When LiCaBN2 (space group I-4m2) is calculated with r2SCAN, the computed Eg (direct) is 2.960 eV.

We ran HSE12 on PdTeO3 (space group P21/m) (+2% biaxial strain in the (001) plane, other dimensions held) and found that its computed Eg (direct) is 3.123 eV and its median optical transition energy is 7.824 eV.

We ran HSE06 on Cs4Rb4ZnHgBi4 (space group C2/m) (at 1.5 GPa) and found that its computed Eg (direct) is 1.025 eV.

When orthorhombic Cs2AuAs (cesium gold arsenide) (space group Cmcm) (using the Cs2AuSb cell parameters) is calculated with DD-r2SCANH, the computed Eg (direct) is 1.512 eV.

We ran PBEsol+U on orthorhombic ZnSnAsP (space group I212121) and found that its computed Eg (direct) is 0.514 eV.

We ran SCAN0 on monoclinic Ba3MoO6 (barium molybdenum oxide) (space group C2/m) and found that its computed Eg (direct) is 4.812 eV.

When Na2H11PO8 (space group Pmn21) is calculated with HSE06+D3(BJ), the computed Eg (direct) is 7.258 eV.

When orthorhombic POI3 (space group Pmn21) is calculated with MVS, the computed Eg (direct) is 2.936 eV.

When Sr2Y2O2S3 (space group C2/m) is calculated with HSE06, the computed Eg (direct) is 3.490 eV.

When kesterite Cu2ZnGeTe4 (+1.5% strain applied along the [001] axis) is calculated with r2SCAN (remark: doubtful: the gap is so narrow that the bands may be crossed or inverted), the computed Eg (direct) is 0.160 eV.

When monoclinic K2AuCuSe2 (potassium gold copper selenide) (space group C2/m) (using the Rb2AuCuSe2 cell parameters) is calculated with LDA, the computed Eg (direct) is 1.456 eV.

Measurements on SnS0.75Se0.25 (alloy, orthorhombic, Pnma) find a smallest direct gap of 1.2 eV (film, UV-Vis transmission). We ran HSE06 on monoclinic Sn4SeS3 (space group Pm) (biaxial ε∥ = -2.4%, (010) plane) and found that its computed Eg (direct) is 0.971 eV.